Calculated properties

| Formula | Space group | System | Functional | Remark | Computed direct gap E$_g$,dir [eV] | expt. |
|---|---|---|---|---|---|---|
| wurtzite GaP | P63mc | - | HSE06@PBE | - | 2.030 | GaP (P63mc): band gap 2.19 eV (nanostructure, film, 10 K, photoluminescence excitation) |
| Ba$_2$AgSb | Fm$\bar{3}$m, #225 | - | PW91 | - | 0.536 | - |
| Hf3SiO8 | Cmmm | - | PBE0@PBE | - | 5.384 | - |
| indium monobromide | Cmcm, #63 | sheet, 1 layer | HSE06@PBE | - | 3.227 | bulk InBr (Cmcm): smallest direct gap 2.33 eV (2 K, polarised reflection) |
| gallium mononitride | - | (10$\bar{1}$0) facet, 8.4 Å film | HSE06@PBE | - | 2.679 | bulk GaN (hexagonal, P63mc): band gap 3.36 eV (300 K) |
| LiGaSe2 | R3m | (11-20) surface, 6.1 Å film | DFT-PBE | - | 1.458 | bulk LiGaSe2 (Pna21): band gap 3.34 eV (single crystal, 298 K) |
| ZrSiC2 | P63mc | (10-10) surface, 5.7 Å film | DFT-PBEsol | doubtful: the gap is so narrow that the bands may be crossed or inverted | 0.318 | - |
| Bi$_3$SbTe$_6$ | Cm, #8 | - | PBE0@PBE | - | 0.907 | - |
| alpha-quartz germanium(IV) oxide | - | (0001) facet, 5.8 Å film | DFT-r2SCAN | - | 2.521 | bulk GeO2 (hexagonal, quartz type, P3121): band gap 6.6 eV |
| Al$_2$SeS | Pmn2$_1$, #31 | (100) facet, 7.5 Å film | HSE06@PBE | - | 2.073 | - |
| LuYO3 | P3m1 | (11-20) surface, 7.2 Å film | HSE06@PBE | - | 4.467 | - |
| c-boron monophosphide | - | (110) facet, 6.4 Å film | HSE06@PBE | - | 2.334 | BP (F-43m): smallest direct gap 4.25 eV (film, photo- and electroreflectance) |